First-principles data

Crystal, Symmetry, System, Method, Remark, Result, measured
BaSn5, P6/mmm, -, vdW-DF-cx, -, heat of formation -0.36 eV per atom, -
La2Hf2O7 pyrochlore, -, -, PBEsol, -, highest phonon frequency as q → 0 including the nonanalytic term 747 cm⁻¹, -
beta-GaS, -, -, rVV10, -, single-crystal elastic constant C33 44.6 GPa; single-crystal elastic constant C44 10.0 GPa; single-crystal elastic constant C66 38.8 GPa, "C33 = 35.8 GPa (β, single crystal, Brillouin scattering), C44 = 9.8 GPa (Brillouin scattering by Polian et al.), C66 = 44.3 GPa (Brillouin scattering by Polian et al.)"
L12 Zr3Al, -, -, PBEsol, -, unit-cell parameter a 4.329 Å, a = 4.37 Å (L1_2)
alpha-WB, I41/amd, -, HSE06, -, single-crystal elastic constant C33 639 GPa; single-crystal elastic constant C44 252 GPa; single-crystal elastic constant C66 280 GPa, -
La4Cu6MnS10, P-1, -, HSE06+D3, D3 may have made this false, heat of formation -1.50 eV per atom, -
1T-TiSe2, P-3m1, -, r²SCAN+D3, -, single-crystal elastic constant C33 41.6 GPa; single-crystal elastic constant C44 14.6 GPa; single-crystal elastic constant C66 46.9 GPa, "C33 = 39 GPa (trigonal, single crystal, inelastic neutron scattering), C44 = 14.3 GPa (trigonal, single crystal, inelastic neutron scattering), C66 = 39 GPa (trigonal, single crystal, inelastic neutron scattering)"
CsCuS6, P-1, -, r²SCAN+D3, -, volume per atom 24.9 A^3/atom, volume = 25.24 Å³/atom (diffraction)
hcp Tl, -, -, r²SCAN+D3, -, longitudinal sound velocity 1.95 km s⁻¹; vT 0.745 km s⁻¹; Debye temperature TD 79.4 K, "longitudinal speed of sound = 1630 m/s (hcp), transverse speed of sound = 480 m/s, Debye temperature = 78.5 K (low-temperature value)"
type-IX clathrate Ba6Ge25, -, -, r2SCAN, -, unit-cell parameter a 14.646 Å, "a = 14.563 Å (298 K, XRD)"
L12 ScAl3, Pm-3m, -, revPBE+D3, -, heat of formation -0.49 eV per atom, "formation enthalpy = -174 kJ/mol (L12 ordered cubic, 300 K)"
Cs2Cd3Te4, Ibam, -, r2SCAN, -, theoretical band gap 2.16 eV, band gap = 2.45 eV (direct)
orthorhombic CsPbBr3, -, -, r²SCAN-L, -, volume per atom 40.2 A^3/atom, volume = 39.83 Å³/atom (diffraction)
pyrite FeS2, -, -, OFR2, -, volume per atom 13.0 A^3/atom, "volume = 13.25 Å³/atom (295 K, diffraction)"
sulvanite-type Cu3NbS4, -, -, OFR2, -, theoretical smallest direct gap 2.14 eV, -
chalcopyrite MgSiP2, I-42d, -, HSE06, -, theoretical band gap 2.00 eV, band gap = 2.03 eV (chalcopyrite)
KV4O10, Cmcm, -, HSEsol, -, heat of formation -2.47 eV per atom, -
LaOs2, P63/mmc, -, r²SCAN0, -, μ_spin(Os) 0.00 Bohr magnetons, -
ZB InAs, -, after r2SCAN+rVV10 structural relaxation, mBJ, -, theoretical smallest direct gap 0.56 eV, band gap = 0.35 eV (bulk)
green phase BaYb2CuO5, -, -, RPBE, -, net magnetic moment μ 0.11 μB per atom, -
matlockite-type SrClF, -, -, PBE, -, bulk modulus K 47 GPa, bulk modulus = 61 GPa
alpha-VIr, Cmmm, -, PBE+D3, -, μ_spin(V) 0.00 Bohr magnetons, -
BaMnO3, P63mc, structure from r2SCAN with a Hubbard U correction, "r²SCAN+U with independent particles and HSE06's gap, at 589 nm", -, refractive index 2.24; birefringence δ 0.276, -
zinc-blende GaP, -, -, OFR2, -, volume per atom 20.1 A^3/atom, volume = 20.24 Å³/atom (diffraction)
LiBaB9O15, R-3c, -, r²SCAN+rVV10, -, heat of formation -2.73 eV per atom, -
C14 ScMn2, P63/mmc, -, PBE, -, volume per atom 14.0 A^3/atom, -
half-Heusler YNiSb, -, -, vdW-DF2, -, volume per atom 23.3 A^3/atom, volume = 20.96 Å³/atom (diffraction)
YGa2, P6/mmm, -, PBE, -, volume per atom 21.1 A^3/atom, volume = 21.10 Å³/atom (diffraction)
AgBiP2Se6, R-3, -, MS2, -, volume per atom 27.2 A^3/atom, "volume = 25.30 Å³/atom (293 K, diffraction)"
CrB-type NbB, -, -, r²SCAN0, -, Debye temperature TD 802 K, "Debye temperature = 566 K (calorimetric, traces of Nb3B2, low-temperature specific heat)"
HgF, I4/mmm, -, PBEsol, -, heat of formation -1.18 eV per atom, formation enthalpy = -485.34 kJ/mol for Hg2F2 (298 K)
Tl6SI4, P4/mnc, on the r2SCAN+rVV10 structure, "G0W0 and the Wannier-Mott model, for the lowest exciton, which may be dark or indirect", with the binding by the Wannier–Mott model, "theoretical Eg,opt 2.56 eV", band gap = 2.04 eV (direct)